zinc-blende CdTe in F-43m by PBE → atomic volume 36.3 Å³ per atom [experiment: volume = 34.01 Å³/atom (diffraction)]
CdZnSe2 in P3m1, trigonal by PBE → atomic volume 26.5 Å³ per atom